| compound | space group | system | method | remark | result | experiment |
|---|---|---|---|---|---|---|
| trigonal MoNbS3Se | P3m1 | under 1 GPa pressure | rev-vdW-DF2 | - | atomic volume 19.2 Å3/atom | - |
| monoclinic indium aluminum nitride (In6AlN7) | C2/m | - | GGA-PBE | - | frequency of the lowest Γ-point optical mode (negative values denote imaginary frequencies) -244.9 1/cm | - |
| BaSrHfSnO6 | F-43m | - | TPSS | doubtful | harmonic mean of the directional hole effective masses 1.174 m₀ | - |
| monoclinic SnGe8Si | Cm | - | SevenNet-0 (machine-learned potential) | - | bulk elastic modulus 46 GPa | - |
| rhombohedral Ag4CaPSb | R3m | - | PET-MAD-S 1.6 (machine-learned potential) | without LO-TO splitting | highest optical phonon frequency at Γ 216 1/cm | - |
| triclinic Sn4SiGe3N8 | P1 | - | MACE-MPA-0 (machine-learned potential) | without LO-TO splitting | highest optical phonon frequency at Γ 677 1/cm | - |
| hexagonal lanthanum yttrium silicide (La2Y2Si3) | P-6m2 | - | LDA | - | DOS within ~0.2 eV of E_F 0.946 states/eV per atom | - |
| alpha-titanium(II) oxide | C2/m | - | LDA | - | DOS within ~0.2 eV of E_F 0.408 states/eV per atom | - |
| trigonal Hg2SbI | P3m1 | - | GGA-PBEsol | - | density ρ 8.409 g/cm³; mean nearest-neighbour distance 2.893 Å; cell length a 4.335 Å; unit-cell parameter c 7.884 Å; avg. NN distance at the Sb site (6 neighbors) 2.923 Å | - |
| wurtzite BeO | P63mc | +1.6% uniaxial strain along [0001] | Tersoff (force field) | - | E(ε) − E(0) 2.828 meV atom⁻¹; applied uniaxial stress (σ > 0 for tension) 7.588 GPa | - |
| trigonal tellurium (Te) | P3121 | - | PET-MAD-S 1.6+D3(BJ) (machine-learned potential) | - | c44 27.72 GPa; Poisson's ratio (Voigt–Reuss–Hill average) 0.310; polycrystalline longitudinal elastic wave velocity v_l 2.407 km s⁻¹; transverse sound velocity v_t of the polycrystalline aggregate 1.263 km s⁻¹; θ_D from the mean sound velocity 128.7 K | C44 = 31 GPa, Poisson's ratio = 0.33 (hexagonal), longitudinal speed of sound = 2610 m/s, transverse speed of sound = 1.41 km/s (polycrystal, 98% dense, ultrasonic pulse-echo), Debye temperature = 153 K (low temperature limit) |
| orthorhombic Fe-Co-Ni compound Fe3Co3Ni2 | Pmmm | - | optB88-vdW | - | atomic volume 11.2 Å3/atom | - |
| monoclinic scandium copper indium oxide (ScCu2InO4) | C2/m | biaxial ε_∥ = -1.5%, (010) plane | LDA+U | - | CBM effective mass 0.48 m₀ | - |
| rhombohedral indium aluminum oxide (InAlO3) | R3c | biaxial ε_∥ = +0.5%, (0001) plane | SevenNet-l3i5 (machine-learned potential) | - | atomic volume 10.6 Å3/atom | - |
| tetragonal HfTeF2 | P4/mmm | biaxial ε_∥ = -1%, (001) plane | TPSS | - | atomic volume 23.2 Å3/atom | - |
| h-boron nitride | P63/mmc | -2.4% axial strain along [1-100] at fixed cross-section | LDA | - | CBM effective mass 0.51 m₀ | - |